First-principles data

According to hybrid DFT (HSE06), aluminium antimonide in No. 136 (-1% uniaxial strain along [110]) has a volume of 30.8 Å³ per atom. Measurements on unstrained AlSb (F-43m) find a volume of 28.86 Å³/atom (diffraction).